cadmium metasilicate (#148) by B1WC → computed band gap 3.91 eV [measured: CdSiO3 (P21/c): band gap 5.1 eV (powder, 10 K, synchrotron UV-VUV luminescence excitation edge)]
Y$_{6}$O$_{3}$N$_{2}$ (#12), at the lattice parameters of Sc$_{6}$O$_{3}$N$_{2}$ by hybrid DFT (HSE06) → computed band gap 0.00 eV
C$_{7}$H$_{5}$NO$_{5}$ (#2), (001) biaxial strain, ε = +0.75% by HSE06+D3 → computed band gap 3.65 eV
AlSc$_{4}$YN$_{6}$ (#10) by hybrid DFT (HSE06) → computed band gap 1.18 eV
Al$_{3}$PtTi$_{2}$ (#166) by PBEsol+DMFT → computed band gap 0.00 eV
Ne (Fm-3m) by DD-r2SCANH → computed band gap 22.73 eV [measured: Ne (Fm-3m): band gap 21.58 eV (at an unstated temperature, by optical transmission, on a film)]
quicklime (#221), under an applied pressure of 6 GPa by hybrid DFT (HSE06) → computed band gap 4.49 eV [measured: CaO (NaCl type, Fm-3m) at ambient pressure: band gap 7.0 eV (approximate value)]
Zr2CuAsP (P3m1) by WC → computed band gap 0.00 eV